Calculated properties

PET-OMat-S (machine-learned potential) run on perovskite potassium tantalate, -2.4% (001) biaxial strain finished: energy relative to the unstrained cell = 23.24 meV/atom, mean in-plane stress, positive in tension = -12.63 GPa
AM05 run on orthorhombic GaAlAs2 in Ima2 (remark: doubtful: it includes the strain energy of another functional's geometry) finished: energy relative to the R3m order = 0.470 meV/atom
LDA run on tetragonal HfZrN2 in P4/mmm (remark: doubtful: it includes the strain energy of another functional's geometry) finished: formation energy = -2.17 eV per atom
SevenNet-0 (machine-learned potential) run on SnGe2SiO8 in P3 finished: lowest optical phonon at the zone centre (negative if imaginary) = -83.83 cm⁻¹
rev-vdW-DF2 run on hexagonal CrAsBr in P-6m2, at the lattice parameters of MoAsBr finished: density of states within about 0.2 eV of the Fermi level = 1.155 states/eV per atom, spin polarisation near the Fermi level = 37.43 %, largest spin moment on one atom = 2.070 μB
PBEsol run on cubic yttrium platinum bismuthide (YPtBi) in F-43m, -4.5% (111) biaxial strain finished: volume = 23.3 Å³ per atom
HSE06@PBE run on monoclinic Sn4S5Se3 in Cm, uniaxial strain ∥ [100]: +0.8% finished: calculated band gap = 1.19 eV [experiment: unstrained SnS1.25Se0.75 (alloy, P-3m1): optical gap = 1.71 eV (300 K, piezoreflectance)]
SevenNet-0 (machine-learned potential) run on SrPb3 in Pm-3m, -1% biaxial strain in the (001) plane finished: energy relative to the unstrained cell = 0.695 meV/atom, mean in-plane stress, positive in tension = -0.359 GPa